| Formula | Symmetry | Case | Functional | Remark | Calculated direct gap Eg,dir [eV] | experimental value |
|---|---|---|---|---|---|---|
| rhombohedral Li2TiTeO6 | R3, rhombohedral | - | HSE06 | - | 4.397 | Li2TiTeO6 (Pnn2): band gap 3.67 eV |
| B20 RuSi | - | - | r2SCAN0 | doubtful: the step to a band edge, which was taken from another method's bands, may not hold here | 1.566 | band gap 0.26 eV (electrical transport) |
| InGaSSe | Pm | +1.5% uniaxial strain along [100] | PBE0@PBE | - | 1.978 | - |
| orthorhombic CaTiO3 | Amm2, orthorhombic | - | PBEsol | - | 2.863 | CaTiO3 (orthorhombic perovskite, Pnma): smallest direct gap 3.5 eV (Gamma-Gamma, approximate) |
| trigonal SnSi2 | P-3m1, trigonal | - | B3PW91 | - | 0.889 | - |
| orthorhombic ordered W0.25Mo0.75S2 | Pmm2, orthorhombic | +1.8% shear strain between [100] and [010] | HSE06 | - | 2.038 | - |
| cubic Sr2SbPO6 | Fm-3m, cubic | - | r2SCAN | - | 3.416 | - |
| tetragonal ordered BaHf0.5Zr0.5O3 | P4/mmm, tetragonal | at 3 GPa | PBEsol | - | 3.468 | - |